DFT results

Q: What does MS-PBEl give for SnHf2Se5Te in Cm (remark: doubtful: it includes the strain energy of another functional's geometry)?
A: The ΔE_f is -0.9 eV per atom.

Q: What does PBEsol give for the (110) surface plane of CrYLaN4 in P21/m (7.6 Å film)?
A: The theoretical band gap E_g is 1.5 eV.

Q: What does LDA give for Ag8Cr in I4/mmm (remark: doubtful)?
A: The spin polarization P close to the Fermi level is -4.12 %.

Task: estimate the PET-OMat-S (machine-learned potential) result for V(Ir)[0] (site 3 of 3) in Al4Ir5Mo in P4/mmm (40-atom cell, from the pure elements).
Answer: ΔE_f 1.6 eV

Task: estimate the r2SCANh result for B substituting for In in zinc-blende InAs in F-43m (12.5% B).
Answer: theoretical widest DOS gap near the Fermi level E_F 0.272 eV and theoretical highest occupied to lowest unoccupied eigenvalue gap 0.272 eV
Measurements on undoped InAs (F-43m) find a band gap of 0.36 eV.

Q: What does HLE17 give for a neutral K vacancy (site 2 of 2) in K4RuN6O12 in R-3 (46-atom cell)?
A: The total spin moment m_s of the cell is 1 μ_B.

Q: What does r2SCAN give for Re(Al) in rhombohedral lanthanum aluminate (1 in 8)?
A: The a is 5.447 Å, the lattice parameter c is 13.06 Å, the average bond length at the dopant site (6 nearest neighbors) is 2.040 Å and the change in average atomic volume is 2.612 %.

Task: estimate the HSE12s result for V(Co)[0] (site 1 of 3) in Co4MoNb in R-3m (36-atom cell).
Answer: mean density of states in a window of roughly ±0.4 eV centred on E_F 0.390 states/eV per atom, spin polarization P close to the Fermi level 20.49 %, total spin moment m_s of the cell 53.39 μ_B and largest on-site spin moment 2.337 μ_B

Q: What does HSE03 give for V(N)[0] (site 5 of 5) in Al3Ga2N5 in R3m (40-atom cell) (remark: doubtful: the moment doesn't fit the electron count, so bands are partly filled on this k-mesh)?
A: The theoretical widest DOS gap near the Fermi level E_F is 2.591 eV, the theoretical highest occupied to lowest unoccupied eigenvalue gap is 0.000 eV, the total spin moment m_s of the cell is 0.750 μ_B and the largest on-site spin moment is 0.033 μ_B.
Experimentally, Al0.6Ga0.4N (alloy, wurtzite, P63mc) has a band gap of 4.72 eV (film, 295 K, optical transmission).

Task: estimate the r2SCAN result for Al3Ni2V in P4/mmm.
Answer: ΔE_f -0.6 eV per atom

Q: What does PBEsol give for Ba6PtNi in P-31c?
A: The frequency of the lowest Γ-point optical mode (negative values denote imaginary frequencies) is 25.77 cm⁻¹.

Q: What does vdW-DF2 give for NiPtV6 in Pm-3?
A: The mean density of states in a window of roughly ±0.4 eV centred on E_F is 1.312 states/eV per atom.

Task: estimate the PBEsol result for Sb(Si) in ThSiSe in I4/mmm (1 in 10) (remark: doubtful).
Answer: substitutional energy -0.5 eV

Task: estimate the PBEsol result for the (100) surface plane of Al2BAs3 in Imm2 (11.2 Å film).
Answer: E_vac − E_CBM 4.4 eV

Q: What does PBEsol give for the (110) surface plane of inverse Heusler CoFe2Si (7.8 Å film)?
A: The net magnetic moment μ is 1.3 Bohr magnetons per atom.

Q: What does r2SCAN give for the (100) surface plane of InRh2P in Pmmn (7.1 Å film)?
A: The surface formation energy is 1.4 J m⁻².

Q: What does PBEsol give for Zr(Ni)[0] (site 2 of 4) in Zn3Ni8Zr in P3m1 (36-atom cell)?
A: The mean density of states in a window of roughly ±0.4 eV centred on E_F is 0.870 states/eV per atom.

Task: estimate the PBEsol result for Sn2W3TaHf2 in Cm.
Answer: mean density of states in a window of roughly ±0.4 eV centred on E_F 0.573 states/eV per atom and energy relative to the composition-weighted average of HfW2Sn and HfTa2Sn in their P21/m forms -18.92 meV per atom

Q: What does r2SCAN give for Nb5Ta3C4 in P3m1?
A: The mean density of states in a window of roughly ±0.4 eV centred on E_F is 0.329 states/eV per atom.

Q: What does PET-OMat-S (machine-learned potential) give for wurtzite InSb in P63mc?
A: The ΔE_f is -0.1 eV per atom.
In experiments on InSb (F-43m), the formation enthalpy is -30.5 kJ/mol, or -0.158 eV/atom (298.15 K).

Task: estimate the mBJ result for Sn2HfBaO7 in C2.
Answer: harmonic mean of the directional hole effective masses 2.391 mₑ

Q: What does HSE06 give for V(Ti)[0] (site 1 of 4) in Pt4Ti4GeSi3 in R3m (36-atom cell) (remark: doubtful: the moment doesn't fit the electron count, so bands are partly filled on this k-mesh)?
A: The theoretical widest DOS gap near the Fermi level E_F is 0.604 eV, the theoretical highest occupied to lowest unoccupied eigenvalue gap is 0.000 eV, the total spin moment m_s of the cell is 1 μ_B and the largest on-site spin moment is 0.142 μ_B.

Task: estimate the optB88-vdW result for Cd substituting for Au in TiAu4Zn3 in P4/mmm (1 in 16) (remark: doubtful: it includes the strain energy of another functional's geometry).
Answer: substitutional energy 0.5 eV

Q: What does LDA give for Co(Rh) in PtRhV6 in Pm-3 (1 in 4) (remark: doubtful: it includes the strain energy of another functional's geometry)?
A: The substitutional energy is 0.5 eV.

Q: What does MACE-MPA-0 (machine-learned potential) give for Ga4WCrTi4 in P4/m?
A: The compression modulus is 137 GPa.

Q: What does r2SCAN give for O(i)[0] in TaHf5C2 in P3m1 (32-atom cell)?
A: The mean density of states in a window of roughly ±0.4 eV centred on E_F is 0.590 states/eV per atom.

Q: What does vdW-DF-cx give for Al4S4TeSe in Cm (remark: doubtful: it includes the strain energy of another functional's geometry)?
A: The ΔE_f is -1.0 eV per atom.

Task: estimate the MACE-MPA-0 (machine-learned potential) result for the (001) surface plane of Co2IrW in Cmcm (8.3 Å film).
Answer: surface formation energy 2.6 J m⁻²

Q: What does PBEsol give for the (110) surface plane of ZnRh in Pm-3m (10.5 Å film)?
A: The surface formation energy is 2.0 J m⁻².

Q: What does SevenNet-0 (machine-learned potential) give for Cd3Mg2O5 in Imm2?
A: The atomic volume is 15 Å³/atom.

Q: What does mBEEF give for ScY2La3O6 in C2/m (remark: doubtful: it includes the strain energy of another functional's geometry)?
A: The energy relative to the composition-weighted average of LaYO2 and LaScO2 in their R-3m forms is 2.865 meV per atom.

Q: What does HSE06 give for Ni3Co8 in C2/m (remark: doubtful: the cells may be in different spin or electronic states, so their differences needn't come from the stated change)?
A: The net magnetic moment μ is 1.6 Bohr magnetons per atom.